Within LAK, Pb3Ru2O7 (space group I4/mmm) (remark: doubtful: it includes the strain energy of another functional's geometry) is found to have a formation energy from the elements of -1.27 eV atom⁻¹.
Within HSE06@PBE, Y2InGaS6 (yttrium indium gallium sulfide) (space group No. 187) (at 3 GPa) is found to have a calculated band gap of 1.35 eV.
MgCdSe2 (space group I-42d) was studied in revPBE+D3(BJ), where its calculated lowest direct band-gap energy E_dir equals 1.814 eV.
Within GGA-PBE, body-centered tetragonal zinc(II) oxide (+2% [001] uniaxial strain, lateral dimensions fixed) (remark: without LO-TO splitting) is found to have an ω_max(Γ) of 531 cm-1. Measurements on ZnO (P63mc) find a highest zone-centre phonon of 552 cm⁻¹ (the silent B1 mode, at 10 K, by inelastic neutron scattering, on a single crystal).
CuAu-ordered Ga2AsP (space group No. 115) (biaxial ε_∥ = +1%, (001) plane) was studied in GGA-PBE (remark: doubtful), where its low-frequency dielectric constant equals 15.7.
Cd3Zn2S4Se (space group R3m) was studied in Stillinger-Weber (force field), where its cell volume per atom equals 23.2 A^3/atom.
Within DFT-LDA, η2-AlCu (ε_[001] = +2.4%, uniaxial) is found to have a calculated band gap of 0.00 eV. In experiments on unstrained AlCu (C2/m), the band gap is 0 eV (metallic, no gap).
Within vdW-DF-C09, Au2InScF6 (gold indium scandium fluoride) (space group No. 225) (cell parameters taken from Tl2InScF6) is found to have a calculated lowest direct band-gap energy E_dir of 0.176 eV.
PtNi3Ge2Si2 (space group Pm) (at 6 GPa) was studied in SevenNet-l3i5 (machine-learned potential), where its cell volume per atom equals 13.2 A^3/atom.
Within GGA-PBE, CdZn3Te4 (cadmium zinc telluride) (space group No. 8) (at 12 GPa) is found to have a mass per unit volume of 6.992 g/cc and a mean nearest-neighbour (NN) spacing of 2.541 Å.
Li2TaNbS6 (space group R3) was studied in HSE06@PBE, where its calculated lowest direct band-gap energy E_dir equals 1.821 eV.
Pt3S2Se4 (space group C2/m) (-2.4% biaxial strain in the (001) plane) was studied in PBE+D3(BJ), where its cell volume per atom equals 19.0 A^3/atom.
Within GGA-PBEsol, Sb2S (space group No. 64) is found to have an electronic density of states near the Fermi level (within about 0.4 eV) of 0.467 states/eV per atom.
CoPdNi (space group P3m1) (-3% biaxial strain in the (11-20) plane) was studied in GGA-PBEsol, where its electronic density of states near the Fermi level (within about 0.2 eV) equals 1.168 states/eV per atom, its Fermi-surface average of v_F equals 3.053 10⁵ m/s, its spin polarization around the Fermi energy equals -71.78 %, its maximum atom-resolved spin moment equals 1.781 Bohr magnetons, its energy difference ΔE with respect to the unstrained lattice equals 27.14 meV atom⁻¹ and its average in-plane stress (tensile positive) equals -11.96 GPa.
AsTe2I (space group No. 51) was studied in PET-MAD-S 1.6 (machine-learned potential), where its formation energy from the elements equals -0.06 eV atom⁻¹.
Within GGA-PBE, PbSi5C3Ge3 (space group No. 156) is found to have an electronic density of states near the Fermi level (within about 0.4 eV) of 0.152 states/eV per atom.
Hf4Zr3N7 (space group R-3m) was studied in r2SCAN meta-GGA, where its formation energy from the elements equals -2.00 eV atom⁻¹.
Within GGA-PBE, Ag3Cu3Sn2 (space group Amm2) (+2% biaxial strain in the (010) plane, other dimensions held) is found to have a mean nearest-neighbour (NN) spacing of 2.774 Å, a distance from copper to the closest atom in its first coordination shell of 2.630 Å and a longest center-to-vertex distance in the Cu coordination polyhedron of 3.264 Å.
In5Al2N7 (indium aluminum nitride) (space group No. 5) (biaxial ε_∥ = +0.8%, (001) plane) was studied in rev-vdW-DF2, where its average electron effective mass equals 0.08 m0.
Mn3Ag2Al5 intermetallic (space group No. 123) was studied in MACE-MPA-0 (machine-learned potential), where its G_H equals 42.28 GPa, its modulus of elasticity (Hill average) equals 112.7 GPa, its elastic stiffness c11 equals 200.7 GPa, its elastic stiffness c12 equals 64.88 GPa, its elastic stiffness c13 equals 91.31 GPa and its elastic stiffness c33 equals 125.9 GPa.
Within PET-OMat-S (machine-learned potential), InLiZnS2 (space group I-4m2) is found to have a cell volume per atom of 20.9 A^3/atom.
Within WC, Ni3Fe intermetallic (space group No. 59) is found to have an electronic density of states near the Fermi level (within about 0.2 eV) of 0.887 states/eV per atom, a spin polarization around the Fermi energy of -62.99 % and a maximum atom-resolved spin moment of 2.871 Bohr magnetons. In the lab, Ni3Fe (Pm-3m) shows an ordered moment of 3 μB (for Fe, ordered alloy, approximate value, neutron scattering).
Within PET-MAD-S 1.6 (machine-learned potential), magnesite (magnesium carbonate) (+3% biaxial strain in (0001), no Poisson relaxation) is found to have an energy difference ΔE with respect to the unstrained lattice of 15.92 meV atom⁻¹ and an average in-plane stress (tensile positive) of 8.551 GPa.
Within PBE+D3(BJ), ScSb3Te6 (space group No. 160) is found to have a cell volume per atom of 30.8 A^3/atom.